According to PBEsol, RbTlS [R3m] has a calculated electronic band gap of 1.5 eV.
According to r2SCAN+D3(BJ)-ATM, orthorhombic Na$_{2}$Rb$_{3}$I$_{5}$ [Immm] has a calculated electronic band gap of 4.1 eV.
According to HSEsol, W3Zn [Pm-3n] (on the lattice of Nb3Zn) has a calculated electronic band gap of 0.0 eV.
According to evGW0@PBEsol, rhombohedral AlZnAsSe [R3m] has a calculated electronic band gap of 2.5 eV.
According to HLE16, cubic RhSrKH$_{6}$ [F$\bar{4}$3m] has a calculated electronic band gap of 3.8 eV.
At the HSE06 level, rhombohedral RuLaBa$_{2}$O$_{6}$ [R$\bar{3}$] (remark: not the ground state) shows a calculated electronic band gap of 2.2 eV.
According to r2SCAN, rhombohedral ZnFr$_{4}$Sb$_{2}$ [R$\bar{3}$m] has a calculated electronic band gap of 0.8 eV.
According to PBEsol, KRb2TeH [P4/mmm] has a calculated electronic band gap of 2.4 eV.
According to HISS, Zn3CuMgO5 [Imm2] (remark: doubtful) has a calculated electronic band gap of 2.5 eV.
According to rVV10, cubic beryllium sulfide [Fm$\bar{3}$m] has a calculated electronic band gap of 1.0 eV. In the lab, BeS (F-43m) shows a band gap of 5.5 eV.
According to r2SCAN, Hf3NbCN3 [P4/mmm] has a calculated electronic band gap of 0.0 eV.
At the GLLB-SC level, orthorhombic Ge$_{2}$SeS [Pmc2$_{1}$] shows a calculated electronic band gap of 1.7 eV. Measurements on Ge2SeS (alloy, Pnma) find a band gap of 1.28 eV (optical absorption).
According to SOGGA, SnPbGe3Si3 [Pm] has a calculated electronic band gap of 0.0 eV.
At the HSE06 level, tetragonal GaAgSiSe$_{4}$ [I$\bar{4}$] (fixed AgInSiSe$_{4}$ cell) shows a calculated electronic band gap of 2.5 eV. Measurements on unstrained GaAgSiSe4 (orthorhombic) find a band gap of 2.63 eV.
At the LDA level, trigonal CdMg$_{2}$O$_{3}$ [P$\bar{3}$m1] (biaxially strained by -1.6% in the (10$\bar{1}$0) plane) shows a calculated electronic band gap of 2.3 eV.
At the HSE06 level, orthorhombic Ni$_{8}$La$_{2}$SiGe [Immm] shows a calculated electronic band gap of 0.0 eV.
At the HSE06 level, trigonal NbHfLaO$_{6}$ [P$\bar{3}$1c] shows a calculated electronic band gap of 5.4 eV.
According to r2SCAN+SOC, MgCuAgSiSe4 [I-4] has a calculated electronic band gap of 1.1 eV.
At the PBEsol level, orthorhombic InV$_{2}$Hf$_{3}$ [Cmmm] shows a calculated electronic band gap of 0.0 eV.
According to HSE12s, orthorhombic Cu$_{6}$Sc$_{3}$In$_{2}$Mg [Immm] has a calculated electronic band gap of 0.0 eV.
According to r2SCANh, Al2In2N2PAs [P1] has a calculated electronic band gap of 1.6 eV.
At the HSE06 level, tetragonal WZn$_{2}$CdAs$_{4}$ [I$\bar{4}$2m] (fixed MgZn$_{2}$WAs$_{4}$ cell) shows a calculated electronic band gap of 0.0 eV.
According to HSE06+D3, orthorhombic sulfur [Cmme] (external pressure of 4 GPa) has a calculated electronic band gap of 1.3 eV. When S (Fddd) at ambient pressure is measured, the band gap is 2.5 eV.
At the PBEsol+D3(BJ) level, monoclinic AuNO$_{2}$F$_{6}$ [P2/m] (external pressure of 2 GPa) shows a calculated electronic band gap of 1.4 eV.
At the r2SCAN level, rhombohedral SnZn$_{4}$SSe$_{4}$ [R3m] shows a calculated electronic band gap of 0.0 eV.
According to WC, tetragonal magnesium sulfide [P4$_{2}$/mnm] (external pressure of 6 GPa) has a calculated electronic band gap of 2.9 eV.
According to PBEsol+DMFT, orthorhombic Rh$_{3}$TiSc$_{2}$ [Cmmm] has a calculated electronic band gap of 0.0 eV.
At the RS-DDH level, Sr2MgN6C6O6 [R-3] shows a calculated electronic band gap of 7.0 eV.
According to HSE06, rhombohedral CdHg$_{4}$S$_{5}$ [R3m] (fixed Hg$_{4}$ZnS$_{5}$ cell) has a calculated electronic band gap of 0.7 eV.
According to HSEsol, TiPdSi [P63mc] has a calculated electronic band gap of 0.0 eV.
According to HSE06, orthorhombic SnCdCu$_{2}$S$_{2}$Te$_{2}$ [Fmm2] has a calculated electronic band gap of 0.5 eV.
At the WC level, Zr2Ti2PbAs [I4mm] shows a calculated electronic band gap of 0.0 eV.